* La2CuGe6 in Amm2: r2SCAN mean atomic volume 21.5 Å3/atom
* VCd3Zn4Sn8Sb16 in P1: r²SCAN+rVV10 mean atomic volume 32.5 Å3/atom
* L12 ScPt3: r2SCAN mean atomic volume 15.7 Å3/atom; vs measured: volume 15.45 Å³/atom (diffraction)
* CeRh2Au in P4/mmm: r2SCAN mean atomic volume 17.4 Å3/atom
* ScMnOs in Imma: r2SCAN mean atomic volume 16.3 Å3/atom
* Hf2MoHg in Fm-3m: r2SCAN mean atomic volume 19.4 Å3/atom
* Li3Ir2Al4 in P-3m1: r2SCAN mean atomic volume 13.8 Å3/atom
* gallium antimonate in Cmmm: HSE06 mean atomic volume 10.8 Å3/atom
* Sr2RhO3 in Immm: r2SCAN mean atomic volume 15.0 Å3/atom
* CdRh2O4 in Fd-3m: r²SCAN+rVV10 mean atomic volume 12.0 Å3/atom
* Sc2NS in R-3m: r2SCAN mean atomic volume 14.3 Å3/atom
* BaSrSb3 in Pnna: r²SCAN+rVV10 mean atomic volume 34.7 Å3/atom